When TaZr2C3 [P4/nmm] is calculated with PET-OMat-S (machine-learned potential), the E_form is -0.83 eV/atom.
When NaLiIn2Te4 [I-4] ([001]–[100] shear strain: +4.5%) is calculated with HISS, the calculated bandgap is 2.38 eV.
We ran r²SCAN on BeCd2Se3 [P3m1] and found that its density is 5.252 g/cm³, its avg. NN distance rNN is 2.442 Å, its lattice parameter a is 4.089 Å, its lattice parameter c is 20.56 Å and its Se-site bond distance averaged over the first neighbor shell is 2.511 Å.
When YScGa2N4 [P4/mmm] is calculated with r²SCAN, the frequency of the lowest Γ-point optical mode (negative values denote imaginary frequencies) is -218.5 1/cm.
When La3RuZn2 [P4/mmm] ((001)-plane biaxial strain: -1.6%) is calculated with GGA-PBEsol, the calculated bandgap is 0.00 eV.
We ran r²SCAN on LaRh2ZnIn2 [Cccm] and found that its atomic volume is 20.3 Å3/atom.
We ran r²SCAN on SrCa5O6 [C2/m] ((001)-plane biaxial strain: -1%) and found that its frequency of the lowest Γ-point optical mode (negative values denote imaginary frequencies) is 156.9 1/cm, its average high-frequency dielectric constant is 3.535 and its direction-averaged n(0) is 1.880.
We ran v2-sregTM on Nb4N5 [I4/m] ([100] axis strained uniaxially by -0.75%) and found that its calculated bandgap is 0.00 eV.
When D022 niobium trialuminide [I4/mmm] (-1.5% [100] uniaxial strain, lateral dimensions fixed) is calculated with r²SCAN, the frequency of the lowest Γ-point optical mode (negative values denote imaginary frequencies) is 177.8 1/cm.
When K2AgIrH6 [P-3m1] is calculated with rev-vdW-DF2, the frequency of the lowest Γ-point optical mode (negative values denote imaginary frequencies) is 24.27 1/cm.
When LiCa2AsO [P4/mmm] is calculated with r²SCAN, the E_form is -2.00 eV/atom.
We ran PET-OMat-S (machine-learned potential) on CoSnSb [F-43m] and found that its polycrystalline P-wave velocity is 3.835 km s⁻¹, its S-wave velocity of the polycrystalline material is 1.736 km s⁻¹ and its elastic-constant Debye temperature TD is 213.6 K.
When ordered MgS0.25Se0.75 [Pm-3m] is calculated with DD-r2SCANH, the calculated bandgap is 3.41 eV.
When YCu2GeSi [I4mm] is calculated with HSE, the calculated bandgap is 0.00 eV.
We ran r²SCAN on wurtzite aluminum phosphide [P63mc] and found that its density is 2.340 g/cm³, its avg. NN distance rNN is 2.370 Å, its lattice parameter a is 3.867 Å, its lattice parameter c is 6.353 Å and its minimum pair distance r_min around Al sites is 2.370 Å. In the lab, AlP (F-43m) shows a density of 2.42 g/cm³.
We ran GGA-PBEsol on CaYSe2 [R-3m] and found that its frequency of the lowest Γ-point optical mode (negative values denote imaginary frequencies) is 148.8 1/cm, its ρph(300 K) in the ab plane is 22.51 μΩ-cm, its phonon-induced electrical resistivity in the c direction at room temperature is 31.35 μΩ-cm, its e-ph coupling constant is 0.339 and its mean free path of electrons at room temperature is 7.353 nm.
We ran SOGGA11 on PbSn5Se6 [C2/m] and found that its atomic volume is 26.1 Å3/atom.
We ran LDA on BeAg2TiS4 [I-42m] and found that its incompressibility is 85 GPa.
When ordered Ga0.5Al0.5Sb [P3m1] ([0001] axis strained uniaxially by +1%) is calculated with M08-HX, the calculated bandgap is 3.17 eV.
We ran evGW@r2SCAN on KBe4As3 [P4/mmm] and found that its calculated bandgap is 1.30 eV.
When aluminum arsenide [P42/mnm] ([110] axis strained uniaxially by -3.6%) is calculated with GGA-PBEsol (remark: without LO-TO splitting), the ω_max(Γ) is 379 1/cm. When unstrained AlAs (zinc blende, F-43m) is measured, the highest zone-centre phonon is 363 cm⁻¹ (Raman).
We ran GGA-PBEsol on HfTa2MoO6 [R3] (remark: doubtful: two programs disagree under PBEsol) and found that its average DOS within approximately ±0.2 eV of the Fermi level is 0.495 states/eV per atom and its highest spin magnetic moment among all atomic sites is 0.382 Bohr magnetons.
We ran PBEsol+DMFT on Ta4NiCo [I422] ([001] axis strained uniaxially by +1%) and found that its largest persistent d-electron local moment in the paramagnet is 0.072 Bohr magnetons, its largest equal-time local magnetic moment of any d shell is 1.443 Bohr magnetons and its quasiparticle mass enhancement is 1.056.
When V2Ru [P-3m1] (using the Ta2Ru cell parameters) is calculated with r²SCAN, the room-temperature resistivity is 43.3 μΩ-cm.